First-principles data

Ta3Hg2N (P4132)
functional: DFT (r2SCAN)
elastic shear modulus: 100 GPa
E: 260 GPa

triclinic Mg$_4$TiN$_4$ (P$\bar{1}$)
functional: hybrid DFT (HSE06)
theoretical minimum direct energy gap: 2.90 eV

tetragonal Ti$_2$Zn$_2$In (P4/m)
functional: r2SCAN+rVV10
magnetic moment: 0.0 μ_B/atom

CuGe2P3 (Cc)
functional: r2SCAN+rVV10
B$_0$: 93 GPa
experiment: CuGe2P3 (alloy, F-43m): bulk modulus = 86.7 GPa

tetragonal SrMg$_8$Al$_4$ (I4/mmm)
functional: DFT (r2SCAN)
formation energy per atom: -0.1 eV/atom

Ba2Gd2O5 (P4mm), (110) surface
functional: the study of adsorption in HSE06 (starting from r2SCAN's structures)
energy of adsorption of OH from the Heyd–Scuseria–Ernzerhof (HSE06) functional: 0.15 eV

Y2Ge2O7 (P41212), carriers: electrons
functional: HSE06 with spin-orbit coupling where it matters, over all directions
electron effective mass m*: 0.47 m₀

dolomite-type SrSn(BO$_3$)$_2$
functional: DFT (r2SCAN)
electron density-of-states effective mass: 0.68 m₀
density of states effective mass of holes m$_{dh}$: 9.07 m₀
smallest splitting between the lowest and next conduction bands near the conduction band minimum: 2.63 eV
lightest principal electron mass: 0.55 m₀
electron effective mass in the heaviest direction: 1.12 m₀
abs(E$_c$↑ − E$_c$↓): 0.00 eV

cubic Ag$_3$NbSe$_4$ (P$\bar{4}$3m)
functional: DFT (r2SCAN)
remark: with a line 75% as strong at 226 cm⁻¹
wavenumber of the most intense Raman band in the region above 50 cm⁻¹: 167 cm⁻¹

NbRh3 (Pm-3m)
functional: DFT (r2SCAN)
average volume per atom: 14 Å³ per atom
experiment: volume = 14.43 Å³/atom (diffraction)

Fe$_2$AlB$_2$ MAB phase(111) surface
functional: RPBE
RPBE adsorption energy of H: -0.34 eV
RPBE-calculated adsorption energy E$_{ads}$ for OH: -0.39 eV
E$_{ads}$(H) − E$_{ads}$(OH) (RPBE): 0.04 eV

ScZr3N4 (Pm-3m), neutral N vacancy
functional: DFT (r2SCAN)
total magnetic moment difference (cell with one vacancy minus perfect cell): 0.00 Bohr magnetons

rhombohedral Al$_{31}$VO$_{48}$ (R3)
functional: DFT (r2SCAN)
elastic shear modulus: 159 GPa
E: 394 GPa

monoclinic Rh$_3$Te$_4$(20$\bar{1}$) surface (C2/m)
functional: RPBE
RPBE-calculated adsorption energy E$_{ads}$ for CO: -1.01 eV
RPBE-calculated adsorption energy E$_{ads}$ for COOH: -0.01 eV
E$_{ads}$(CO) − E$_{ads}$(COOH) (RPBE): -1.00 eV

Gd3Ni7B2 (P63/mmc), (0001) surface
functional: RPBE
RPBE adsorption energy of O: -2.586 eV

trigonal MnCo$_2$ (P$\bar{3}$m1)
functional: DFT (r2SCAN)
elastic shear modulus: 84 GPa
E: 214 GPa

orthorhombic Sc$_{12}$MgCo$_5$ (Immm)
functional: DFT (r2SCAN)
formation energy per atom: -0.1 eV/atom

tetragonal Y$_2$PSe (I4$_1$/amd)
functional: DFT (r2SCAN)
elongation of the equilibrium morphology: 1.09
Wulff shape flatness: 1
surface area fraction of the dominant form on the equilibrium crystal shape: 59 %
average surface energy of the equilibrium crystal shape: 0.72 J m⁻²
nanoparticle formation energy (size 5 nm): -1.876 eV/atom
Wulff shape sphericity Ψ: 0.82

cubic perovskite BZO(100) surface
functional: DFT (r2SCAN)
remark: from the mean of two faces 1.6 eV apart
electron affinity χ from a semilocal functional: 1.09 eV
semi-local DFT ionization potential (IP): 4.81 eV

In3GaSb4 (I-42m)
functional: r2SCAN+rVV10
elongation of the equilibrium morphology: 1
Wulff shape flatness: 1.014
surface area fraction of the dominant form on the equilibrium crystal shape: 56 %
average surface energy of the equilibrium crystal shape: 0.59 J m⁻²
nanoparticle formation energy (size 5 nm): -0.040 eV/atom
Wulff shape sphericity Ψ: 0.93

tetragonal CuZn$_2$GaTe$_4$ (I$\bar{4}$2m)
functional: r2SCAN+rVV10
surface energy of the most stable (001) termination: 0.504 J m⁻²

orthorhombic Zr$_2$W$_3$Si$_4$ (Pnma)
functional: DFT (r2SCAN)
√⟨v_F²⟩: 2.99 10⁵ m/s
plasma frequency along the a axis: 3.24 eV
plasma frequency along the b axis: 1.91 eV
Drude plasma frequency for E ∥ c: 2.60 eV

tetragonal Er$_5$NiS$_4$(001) surface (I4/m)
functional: DFT (r2SCAN)
remark: on (001), N next to Er and Ni, H to Ni
E$_a$(NH$_3$* dissociation, r2SCAN): 0.59 eV
NH$_3$ dissociation TS energy (r2SCAN): -0.421 eV

La36CrMo5O72 (P-1)
functional: DFT (r2SCAN)
formation energy per atom: -3.4 eV/atom

orthorhombic Hg$_2$CdTe$_2$Se (Cmc2$_1$), H in an interstitial position
functional: a hydrogen-like model (on r2SCAN+rVV10's band mass)
remark: a hydrogen-like estimate
ionisation energy of the defect's deepest level with respect to the closer band edge: 0.00 eV
donor ionization energy: 0.00 eV

rhombohedral Zr$_2$Mn$_3$Ir(21$\bar{3}$1) surface (R$\bar{3}$m)
functional: DFT (r2SCAN)
surface formation energy: 2.2 J m⁻²

Li8Mg48Sc7GaO64 (I4/mmm)
functional: hybrid DFT (HSE06)
theoretical band-gap energy (incl. SOC): 6.09 eV

tetragonal PdPb$_2$(110) surface (I4/mcm)
functional: RPBE
RPBE adsorption energy of C: 3.992 eV
RPBE-calculated adsorption energy E$_{ads}$ for CH$_3$: 1.39 eV
E$_{ads}$(C) − E$_{ads}$(CH$_3$) (RPBE): 2.60 eV

orthorhombic Cs$_2$GeTe$_4$ (Pnma)
functional: r2SCAN+rVV10
elastic shear modulus: 10 GPa
E: 26 GPa

hexagonal LaPtInH$_2$ (P6$_3$/mmc)
functional: DFT (r2SCAN)
formation energy per atom: -0.8 eV/atom

spinel CdAl2O4 (Fd-3m)
functional: r2SCAN+rVV10
average volume per atom: 10 Å³ per atom

orthorhombic Sr$_3$Mg$_2$In$_9$(123) surface (Immm)
functional: DFT (r2SCAN)
workfunction: 3.7 eV